{"formula": "FeOCl", "sg": "Pmmn", "measured": "bulk modulus = 45 GPa (FeOCl type, 6 K, XRD equation of state)", "xc": "r2SCAN+rVV10, under hydrostatic pressure", "bulk modulus B [GPa]": 31}
{"formula": "Li2O", "sg": "Fm-3m", "measured": "bulk modulus = 90 GPa (anti-fluorite)", "xc": "AM05", "bulk modulus B [GPa]": 80}
{"formula": "Nb₂AlC MAX phase", "measured": "bulk modulus = 208 GPa (powder, synchrotron X-ray diffraction in diamond-anvil cell)", "xc": "DFT (PBEsol)", "bulk modulus B [GPa]": 185}
{"formula": "alpha-tin monoselenide", "measured": "bulk modulus = 31 GPa (isothermal)", "xc": "BLYP", "remark": "it relaxed far from the starting structure", "bulk modulus B [GPa]": 5}
{"formula": "orthorhombic dinickel silicide", "measured": "bulk modulus = 147 GPa (Pbnm, third-order Birch-Murnaghan fit to 75 GPa, X-ray diffraction)", "xc": "optB88-vdW, Reuss's bound, as under hydrostatic pressure", "bulk modulus B [GPa]": 173}
{"formula": "hcp holmium", "measured": "bulk modulus = 40 GPa (293 K, adiabatic)", "xc": "PBEsol, Reuss's bound at 300 K, on the crystal relaxed again in that", "bulk modulus B [GPa]": 43}
{"formula": "α-beryllium hydride", "sg": "Ibam", "xc": "BEEF-vdW, Reuss's bound, as under hydrostatic pressure", "bulk modulus B [GPa]": 21}
{"formula": "hexagonal close-packed terbium", "measured": "bulk modulus = 39.9 GPa (α, hcp, isothermal)", "xc": "r2SCAN meta-GGA", "bulk modulus B [GPa]": 40}